{"compound": "trigonal yttrium oxide fluoride", "method": "r2SCAN+D4", "calculated electronic band gap [eV]": 5.50, "experimental value": "band gap 7.2 eV (powder)"}
{"compound": "Al2O3: α-Al2O3 with 1 C and 1 N added, and 1 Al and 2 O removed, structure 784e84", "method": "PBEsol", "net change in energy since the start [eV]": -0.65}
{"compound": "monoclinic ZrTe₃ (zirconium tritelluride)", "space_group": "P2₁/m, No. 11", "method": "r2SCAN+rVV10", "energy barrier for interlayer sliding [meV Å⁻²]": 2.39, "barrier height for layer gliding (at the higher-barrier gap where there are two) [meV Å⁻²]": 2.39}
{"compound": "Si: silicon with 1 F and 1 Sn added, and 3 Si removed, in charge state −1, structure 44154a", "method": "PBEsol", "net change in energy since the start [eV]": -1.41}
{"compound": "orthorhombic Cs₅GdO₄", "space_group": "Pmmn, No. 59", "method": "DFT-r2SCAN", "remark": "the magnetic order is undecided", "maximum on-site magnetic moment [μB]": 6.81, "μ_0M [T]": 0.28, "energy of the lowest non-ferromagnetic order relative to the ferromagnetic state [meV per magnetic atom]": 0.0}
{"compound": "rhombohedral LiPbF₃", "space_group": "R3m, No. 160", "method": "DFT-HSE06", "calculated smallest valence-to-conduction band separation at the same k-point [eV]": 5.66}
{"compound": "H|Si6|H at +1.5% strain with 8.5×10¹² holes per cm²", "method": "LDA (charged gate)", "band gap change due to the Stark effect [meV]": -77, "gate bias [V]": -1.06, "capacitive equivalent thickness [nm]": 1.82}
{"compound": "rhombohedral BaUO₄ (barium monouranate)", "space_group": "R-3m, No. 166", "method": "DFT-HSE06", "calculated electronic band gap [eV]": 3.37}
{"compound": "tetragonal LaOBr (lanthanum oxide bromide)", "space_group": "P4/nmm, No. 129", "method": "DFT-r2SCAN", "average volume per atom [Å^3/atom]": 21.9, "experimental value": "volume 21.07 Å³/atom (diffraction)"}
{"compound": "threefold-coordinated oxygen vacancy adjacent to Ti and Sr in HfO₂ at Δμ(O) = −4.5 eV", "method": "DFT-HSE06", "correlation energy U of the defect center [eV]": 1.15, "E_B [eV]": 2.80}
{"compound": "AuCu3-type LuPd₃", "system": "Hᵢ defect", "method": "DFT-r2SCAN", "binding energy for single-H insertion [eV]": 0.40, "V(host + one H atom) − V(host) [Å3]": 1.8, "change in total magnetic moment of the cell on adding one H atom [μB]": 0.00}
{"compound": "Ni2RhPt2", "space_group": "P4/m", "method": "DFT-r2SCAN", "formation energy from the elements [eV per atom]": -0.07}
{"compound": "Cu5Ga", "space_group": "P-62m", "method": "DFT-r2SCAN", "net magnetization [μB per atom]": 0.00}
{"compound": "trigonal Bi₂MnO₆", "space_group": "P312, No. 149", "method": "DFT-r2SCAN", "average volume per atom [Å^3/atom]": 13.3}
{"compound": "MoS2: monolayer MoS2 with 1 Mo and 2 S removed, structure 7a6ffd", "method": "PBEsol", "net change in energy since the start [eV]": -1.01}
{"compound": "orthorhombic YZr₄Si₃", "space_group": "Cmcm, No. 63", "method": "DFT-r2SCAN", "net magnetization [μB per atom]": 0.00}
{"compound": "H|Si2Ge1|H at +1.2% strain with 15×10¹² electrons per cm²", "method": "LDA (rigid bands)", "band gap change due to the Stark effect [meV]": -82}
{"compound": "TiN-gated HfO₂/SiO₂ bilayer (2.75 nm/0.4 nm) containing 1 cap-plane Sc and 1 second-plane C atoms plus 3 oxygen-plane and 4 contact-plane vacancies", "method": "r2SCAN", "V_th [V]": 0.263, "log10 of the gate leakage J_leak [A/cm²]": -6.29, "channel charge Q_ch/q [10¹²/cm²]": 7.30, "effective work function [eV]": 4.47}
{"compound": "rhombohedral Cs₃I₂", "space_group": "R-3m, No. 166", "method": "vdW-DF3-opt2", "mass density [g cm⁻³]": 3.24, "signed distance to the hull of all other phases (positive above) [meV atom⁻¹]": 61, "density of states at the Fermi level [per eV per atom]": 0.27}
{"compound": "tetragonal LaRh₂Ge₂(0 0 1) slab", "space_group": "I4/mmm, No. 139", "method": "RPBE", "E_ads(C) from RPBE [eV]": 3.46}
{"compound": "scheelite-type yttrium vanadate", "space_group": "I4₁/a, No. 88", "method": "DFT-r2SCAN", "average volume per atom [Å^3/atom]": 11.8, "experimental value": "YVO4 (I41/amd): volume 13.28 Å³/atom (diffraction)"}
{"compound": "Na2Lu8Au9", "space_group": "I4/mmm", "system": "(001) surface", "method": "r2SCAN+rVV10", "work function Φ [eV]": 2.70}
{"compound": "monoclinic NbMoO₅Cl", "space_group": "P2₁/m, No. 11", "method": "DFT-HSE06", "calculated electronic band gap [eV]": 2.90}
{"compound": "triclinic Pt₁₅Ag₄Ge₅", "space_group": "P-1, No. 2", "method": "DFT-r2SCAN", "mass density [g cm⁻³]": 16.44, "signed distance to the hull of all other phases (positive above) [meV atom⁻¹]": 42, "cohesion energy [eV per atom]": 5.09, "density of states at the Fermi level [per eV per atom]": 0.15}